First-principles data

Q: What does r2SCAN meta-GGA give for Zn2Cd2S3Se (P4/mmm)?
A: The electronic DOS in a window of about ±0.2 eV centered on the Fermi energy is 0.123 states/eV per atom.

Q: What does r2SCAN+SOC give for MnGe (Pm-3m) (at the lattice parameters of MnSi)?
A: The electronic DOS in a window of about ±0.2 eV centered on the Fermi energy is 0.801 states/eV per atom, the maximum local spin moment is 0.911 Bohr magnetons and the magnitude of the largest atomic orbital magnetic moment is 0.016 Bohr magnetons.
In the lab, unstrained MnGe (B20 cubic, P213) shows an ordered moment of 1.83 μB (for Mn, 10 K, neutron powder diffraction).

Task: estimate the HSE06 hybrid DFT result for Mg3RuPd2InPb2 (Amm2).
Answer: electronic DOS in a window of about ±0.2 eV centered on the Fermi energy 0.394 states/eV per atom

Task: estimate the DFT (PBEsol) result for Fe7Pd (I4/mmm).
Answer: electronic DOS in a window of about ±0.2 eV centered on the Fermi energy 0.868 states/eV per atom, spin polarisation in the vicinity of the Fermi level -24.82 %, maximum local spin moment 2.623 Bohr magnetons, magnetocrystalline anisotropy energy E_MCA (positive favors an easy axis) -0.010 meV per atom, K_MCA (> 0 for an easy axis) -0.131 MJ/m³ and orbital moment m_orb of the most strongly magnetic element 0.050 Bohr magnetons

Task: estimate the r2SCAN+rVV10 result for ZrTiPd2Si4 (Pm).
Answer: electronic DOS in a window of about ±0.2 eV centered on the Fermi energy 0.382 states/eV per atom

Q: What does r2SCAN meta-GGA give for In2AlSb3 (I4/mmm) (ε_[110] = -1.5%, uniaxial)?
A: The electronic DOS in a window of about ±0.2 eV centered on the Fermi energy is 0.551 states/eV per atom, the strain-induced change in total energy is 1.955 meV per atom and the uniaxial tensile stress (negative in compression) is -1.688 GPa.

Task: estimate the DFT-LDA result for Cu4Si (I4/m) (ε_[110] = -1%, uniaxial).
Answer: electronic DOS in a window of about ±0.2 eV centered on the Fermi energy 0.257 states/eV per atom

Q: What does BEEF-vdW give for RuCo3Ag (R3m)?
A: The electronic DOS in a window of about ±0.2 eV centered on the Fermi energy is 1.237 states/eV per atom, the spin polarisation in the vicinity of the Fermi level is -33.04 % and the maximum local spin moment is 1.757 Bohr magnetons.

Task: estimate the DFT (PBEsol) result for Sr2Si3 (Cmcm) ((001) plane strained biaxially by -1.2%) (remark: doubtful).
Answer: electronic DOS in a window of about ±0.2 eV centered on the Fermi energy 0.514 states/eV per atom

Task: estimate the r2SCAN+SOC result for Hf4TaN4 (I4/m).
Answer: electronic DOS in a window of about ±0.2 eV centered on the Fermi energy 0.264 states/eV per atom

Q: What does r2SCAN meta-GGA give for CeAg3Bi2 (P-3m1)?
A: The electronic DOS in a window of about ±0.2 eV centered on the Fermi energy is 1.540 states/eV per atom, the spin polarisation in the vicinity of the Fermi level is 97.62 % and the maximum local spin moment is 0.928 Bohr magnetons.

Task: estimate the DFT (PBEsol) result for NaLi2WF6 (R-3) (remark: doubtful: the average over energy may be far from the value at the Fermi level itself, and can even change the other way).
Answer: electronic DOS in a window of about ±0.2 eV centered on the Fermi energy 1.608 states/eV per atom

Task: estimate the HSE06 hybrid DFT result for B2 RhAl (Pm-3m) ((110) plane strained biaxially by -2%).
Answer: electronic DOS in a window of about ±0.2 eV centered on the Fermi energy 0.165 states/eV per atom and average Fermi velocity 8.381 10⁵ m/s

Task: estimate the r2SCAN meta-GGA result for MgGa2 (I4/mmm).
Answer: electronic DOS in a window of about ±0.2 eV centered on the Fermi energy 0.347 states/eV per atom, shear modulus (VRH average) 6.67 GPa, E_VRH 19.25 GPa, c11 84.83 GPa, c12 36.66 GPa and c13 39.49 GPa

Q: What does DFT-LDA give for PdLi8 (I4/mmm)?
A: The electronic DOS in a window of about ±0.2 eV centered on the Fermi energy is 0.403 states/eV per atom.

Q: What does HISS+SOC give for LaNiAs2 (P4/nmm)?
A: The electronic DOS in a window of about ±0.2 eV centered on the Fermi energy is 0.356 states/eV per atom.

Task: estimate the WC result for Y2TiIrSi2 (P-4m2) (at the lattice parameters of Y2TiCoSi2).
Answer: electronic DOS in a window of about ±0.2 eV centered on the Fermi energy 1.109 states/eV per atom

Task: estimate the vdW-DF-C09 result for NbSnAs (P4/nmm) (at the lattice parameters of NbGeAs).
Answer: electronic DOS in a window of about ±0.2 eV centered on the Fermi energy 0.293 states/eV per atom

Q: What does HSE06 hybrid DFT give for Sc2OsPd (P4/mmm) (at the lattice parameters of Sc2OsNi)?
A: The electronic DOS in a window of about ±0.2 eV centered on the Fermi energy is 0.224 states/eV per atom, the shear modulus (VRH average) is 84.17 GPa, the E_VRH is 219.0 GPa, the c11 is 314.9 GPa, the c12 is 127.4 GPa and the c13 is 117.3 GPa.

Task: estimate the OFR2 result for MnFe5Cd4 (P4/mmm) (at the lattice parameters of MnFe5Ga4).
Answer: electronic DOS in a window of about ±0.2 eV centered on the Fermi energy 0.646 states/eV per atom, spin polarisation in the vicinity of the Fermi level -31.73 % and maximum local spin moment 2.216 Bohr magnetons

Task: estimate the rVV10 result for HfTiTe4 (P2/m).
Answer: electronic DOS in a window of about ±0.2 eV centered on the Fermi energy 0.384 states/eV per atom and energy difference ΔE with respect to the P2/c phase 0.530 meV per atom

Q: What does DFT-LDA give for Ru3CoPtNi (P4mm)?
A: The electronic DOS in a window of about ±0.2 eV centered on the Fermi energy is 1.399 states/eV per atom, the spin polarisation in the vicinity of the Fermi level is -1.89 % and the maximum local spin moment is 0.760 Bohr magnetons.

Q: What does r2SCAN meta-GGA give for Co7Pt (P-6m2)?
A: The electronic DOS in a window of about ±0.2 eV centered on the Fermi energy is 0.758 states/eV per atom, the spin polarisation in the vicinity of the Fermi level is -65.08 % and the maximum local spin moment is 1.907 Bohr magnetons.

Task: estimate the DFT (PBEsol) result for TiZrNbN2 (R3m).
Answer: electronic DOS in a window of about ±0.2 eV centered on the Fermi energy 0.420 states/eV per atom